eta-AuSn4 (Ccce) by DFT-r2SCAN => a-axis lattice constant 6.588 Å, unit cell dimension b 11.91 Å, lattice parameter c 6.488 Å, mass density 8.764 g/cc, average nearest-neighbor distance 2.893 Å, shortest interatomic contact 2.893 Å; vs measured: a = 6.547, b = 11.757, c = 6.496 Å (X-ray diffraction, on the paper's own axes); AuSn4 (η, PtSn4 type, Aea2): density = 9.2 g/cm³
AlFeRuTa (F-43m), Mn atom occupying a Fe lattice site, 1 in 8 by DFT-r2SCAN => a-axis lattice constant 6.028 Å, average nearest-neighbor distance at the 8-coordinate dopant site 2.610 Å, change in average atomic volume 0.231 %
zircon-type AsO4Sc, Si atom occupying an As lattice site, 25% Si by DFT-r2SCAN => a-axis lattice constant 6.726 Å, lattice parameter c 6.109 Å, average nearest-neighbor distance at the 4-coordinate dopant site 1.629 Å, change in average atomic volume -1.079 %
chalcopyrite As2CdSi (I-42d), Pd atom occupying a Si lattice site, 1 in 8 by DFT-r2SCAN => a-axis lattice constant 5.931 Å, lattice parameter c 10.95 Å, average nearest-neighbor distance at the 4-coordinate dopant site 2.414 Å, change in average atomic volume 0.562 %
TaZn3 (P4/mmm) by DFT-r2SCAN => a-axis lattice constant 2.862 Å, lattice parameter c 7.207 Å
Al4Ga3P7 (Imm2), Zn atom occupying an Al lattice site (site 1 of 2), 1 in 8 by DFT-r2SCAN => a-axis lattice constant 3.855 Å, unit cell dimension b 27.11 Å, lattice parameter c 5.460 Å, average nearest-neighbor distance at the 4-coordinate dopant site 2.365 Å, change in average atomic volume -0.247 %
Zn3Ga5 (R-3m) by DFT-r2SCAN => a-axis lattice constant 6.216 Å, lattice parameter c 11.94 Å
Al3Pd4Zr (R-3m), Hf atom occupying a Zr lattice site, 1 in 4 by DFT-r2SCAN => a-axis lattice constant 4.391 Å, lattice parameter c 22.18 Å, average nearest-neighbor distance at the 14-coordinate dopant site 2.944 Å, change in average atomic volume -0.909 %
Ta2Si (I4/mcm) by DFT-r2SCAN => a-axis lattice constant 6.168 Å, lattice parameter c 5.050 Å; vs measured: a = 6.157 Å (tetragonal)
Mo3N4Ti5 (Pmm2), W atom occupying a Mo lattice site (site 1 of 3), 1 in 6 by DFT-r2SCAN => a-axis lattice constant 4.157 Å, unit cell dimension b 4.269 Å, lattice parameter c 8.255 Å, average nearest-neighbor distance at the 3-coordinate dopant site 2.088 Å, change in average atomic volume -0.377 %
FeLa2LiO6 (R-3), S atom occupying a Fe lattice site, 1 in 4 by DFT-r2SCAN (remark: not the ground state) => a-axis lattice constant 5.412 Å, lattice parameter c 13.07 Å, average nearest-neighbor distance at the 6-coordinate dopant site 1.677 Å, change in average atomic volume -1.423 %
ZrTeS4 (Pmn21) by rev-vdW-DF2 => a-axis lattice constant 3.725 Å, unit cell dimension b 6.580 Å, lattice parameter c 11.65 Å
O6Pb2TiZr (P4mm) by DFT-r2SCAN => a-axis lattice constant 4.012 Å, lattice parameter c 8.488 Å
Sc4S3 (Cmmm), Te substituting for S (site 1 of 2), 1 in 12 by DFT-r2SCAN => a-axis lattice constant 7.283 Å, unit cell dimension b 10.26 Å, lattice parameter c 3.678 Å, average nearest-neighbor distance at the 6-coordinate dopant site 2.837 Å, change in average atomic volume 2.503 %
O5Ru2 (C2/c) by DFT-r2SCAN => a-axis lattice constant 12.19 Å, unit cell dimension b 4.675 Å, lattice parameter c 5.262 Å
RuFeIr6 (P4/mmm), Os substituting for Ru, 1 in 4 by DFT-PBEsol => a-axis lattice constant 3.793 Å, lattice parameter c 7.583 Å, average nearest-neighbor distance at the 12-coordinate dopant site 2.685 Å, change in average atomic volume 0.192 %
S4Sc3 (P-1), O atom occupying a S lattice site (5-fold site), 1 in 16 by DFT-r2SCAN => a-axis lattice constant 3.639 Å, unit cell dimension b 6.302 Å, lattice parameter c 6.346 Å, average nearest-neighbor distance at the 5-coordinate dopant site 2.368 Å, change in average atomic volume -3.026 %
InSbS (C2/m) by r2SCAN+D3(BJ) => a-axis lattice constant 12.24 Å, unit cell dimension b 3.989 Å, lattice parameter c 7.882 Å, mass density 5.031 g/cc, average nearest-neighbor distance 2.625 Å, β angle of the conventional unit cell 112.9 degrees
Cd6ZnS2Se5 (R3m), In substituting for Cd (site 1 of 6), 1 in 24 by DFT-r2SCAN => a-axis lattice constant 4.238 Å, lattice parameter c 73.17 Å, average nearest-neighbor distance at the 4-coordinate dopant site 2.650 Å, change in average atomic volume 0.619 %
CuMnTe2 (P-4m2), Cd substituting for Mn, 25% Cd by DFT-r2SCAN => a-axis lattice constant 4.295 Å, lattice parameter c 6.116 Å, average nearest-neighbor distance at the 4-coordinate dopant site 2.797 Å, change in average atomic volume 1.733 %
Ga2ZnZr (P4/mmm) by DFT-PBEsol => a-axis lattice constant 4.045 Å, lattice parameter c 3.964 Å, mass density 7.580 g/cc, average nearest-neighbor distance 2.832 Å, average bond length from Zr to its 12 closest atoms 2.841 Å
ordered Ga0.25Al0.75As (Cm) by DFT-r2SCAN => a-axis lattice constant 26.30 Å, unit cell dimension b 4.017 Å, lattice parameter c 6.951 Å
Ba3NiO4 (R-3c), S substituting for O (next to 6 Ba), 1 in 16 by DFT-r2SCAN => a-axis lattice constant 7.977 Å, lattice parameter c 16.74 Å, average nearest-neighbor distance at the 6-coordinate dopant site 2.968 Å, change in average atomic volume 4.284 %
body-centered cubic V, substitutional Zr impurity, 1 in 32 by DFT-r2SCAN => a-axis lattice constant 3.005 Å, average nearest-neighbor distance at the 8-coordinate dopant site 2.713 Å, change in average atomic volume 1.885 %